Simulation summary

Compound & Space group & System & Theory & Remark & K$_0$ [GPa] & expt. \\
\hline
rhombohedral Ni3 O6 Se1 & R3 & - & PBEsol & not the ground state & 194 & - \\
rock-salt TiC & Fm-3m & - & PBE & - & 250 & bulk modulus = 242 GPa (rock-salt) \\
orthorhombic ordered AlP$_{0.5}$As$_{0.5}$ & Ima2 & - & r2SCAN & - & 83 & - \\
pyrochlore Lu$_2$Sn$_2$O$_7$ & - & - & PBEsol & - & 184 & - \\
hexagonal N1 Sc1 & P6$_3$mc & keeping the InN lattice & PET-OMat-S+D3(BJ) (machine-learned potential) & - & 97 & N1 Sc1 (Fm-3m): bulk modulus = 221 GPa (powder, synchrotron XRD in a diamond anvil cell to 53.9 GPa) \\
SnGeSb2Te5 & P1 & P1 order with 56% unlike pairs & SevenNet-l3i5 (machine-learned potential) & - & 21 & - \\
cubic B6 Y1 & Pm$\bar{3}$m & - & r²SCAN+rVV10 & - & 181 & bulk modulus = 165.9 GPa (cubic CaB6-type, 300 K, synchrotron X-ray diffraction in diamond anvil cell) \\
trigonal Hf1 S1 Se3 Sn1 & P3m1 & - & PET-OMAD-S+D3(BJ) (machine-learned potential) & - & 43 & - \\
inverse perovskite Sc$_3$InN & - & - & PBEsol & - & 115 & - \\
OsO3 & Pm-3m & - & optB88-vdW & - & 235 & - \\
Al1 As1 & - & - & GFN1-xTB (tight binding) & - & 67 & bulk modulus = 74 GPa (zincblende) \\
PbNbO3 & Pm-3m & - & rSCAN & - & 196 & - \\
O1-NiO2 & P-3m1 & - & PET-OMat-S+D3(BJ) (machine-learned potential) & - & 72 & - \\
cubic perovskite SrTaO$_3$ & - & - & PBE & - & 184 & - \\
tetragonal Ba2 Bi1 O6 V1 & I4/m & - & PET-OMat-S (machine-learned potential) & - & 125 & - \\
monoclinic Na1 P2 Sb1 Se6 & C2 & - & MACE-MPA-0+D3(BJ) (machine-learned potential) & - & 25 & - \\